Calculated properties

Compound & Space group & Case & Functional & Remark & Result & experiment \\
\hline
(0 1 0) ordered GeS$_{0.5}$Te$_{0.5}$ surface & Cm & 6.0 Å thick film & CHGNet 0.3.0 (machine-learned potential) & - & surface formation energy 0.14 J m⁻² & - \\
(11-20) Cs$_2$FH surface & R-3m & 8.6 Å thick film & PBEsol & - & electron affinity χ 0.67 eV & - \\
Si$_2$Sn & P3m1 & neutral antisite Sn on the Si sublattice (SnSi) (next to 1 Si and 3 Sn), Si-rich limit, 24-atom supercell & r2SCAN & doubtful: it includes the strain energy of another functional's geometry & formation energy E$_f$ -0.12 eV & - \\
Al$_3$AsGa$_3$Sb$_5$ & Cm & - & PET-OMat-S (machine-learned potential) & - & arithmetic mean of the Voigt and Reuss shear moduli 28.78 GPa; E$_{Hill}$ 71.90 GPa & - \\
Mg₄AsBr₅ & #189 & - & PBEsol & - & incompressibility 29 GPa & - \\
epsilon-InSe & - & neutral missing In atom (VIn) (site 1 of 2), 32-atom host supercell & PBE+D3(BJ) & - & mean outward displacement of first-shell atoms from the defect site -0.741 Å; maximum atomic displacement in the host lattice 1.348 Å & - \\
NTi & I4/mmm & - & PBE & - & volume 9.6 Å³ per atom & NTi (Fm-3m): volume 9.49 Å³/atom (diffraction) \\
C$_5$Hf$_4$Ta & I4/m & - & PBEsol & - & mean density of states in a window of roughly ±0.4 eV centred on E$_F$ 0.188 states/eV per atom & - \\